DFT results

Sr5Sn3 (I4/mcm, #140) by r2SCAN+rVV10 => volume 37.4 Å³/atom [measured: volume = 36.60 Å³/atom (diffraction)]
NaIr3O9 (P-3m1, #164) by DFT (r2SCAN) => volume 12.5 Å³/atom
NaSrLaF6 (P3, #143) by DFT (r2SCAN) => volume 14.1 Å³/atom
LiRu2B2 (P4/mbm, #127) by DFT (PBEsol) => volume 9.5 Å³/atom
Tl2IBr (P63/mmc, #194) by r2SCAN+rVV10 => volume 39.0 Å³/atom
Ge2BrCl3 (Pc, #7) by optB86b-vdW => volume 27.8 Å³/atom
LiYS2 (P3m1, #156) by DFT (r2SCAN) => volume 22.3 Å³/atom
Ru2TiSb (I4/mmm, #139) by DFT (r2SCAN) => volume 15.5 Å³/atom
NiPd2Be3 (P4/mmm, #123) by DFT (r2SCAN) => volume 10.3 Å³/atom
Rb3(NO2)I2 (C2, #5) by r2SCAN+rVV10 => volume 34.4 Å³/atom
LiBe3AlS5 (C2221, #20) by DFT (r2SCAN) => volume 16.2 Å³/atom
Pb2(BO3)F (Cm, #8) by hybrid DFT (HSE06) => volume 18.0 Å³/atom [measured: Pb2(BO3)F (P63/m): volume = 15.75 Å³/atom (296 K, diffraction)]
Ba2TiNbS6 (P-3m1, #164) by r2SCAN+rVV10 => volume 23.0 Å³/atom
TlLaSe3 (P21/m) by r2SCAN+rVV10 => volume 29.2 Å³/atom
Y3Ir4Zn7 (Immm, #71) by DFT (r2SCAN) => volume 17.6 Å³/atom
InGaS2 (P-1, #2) by r2SCAN+rVV10 => volume 22.3 Å³/atom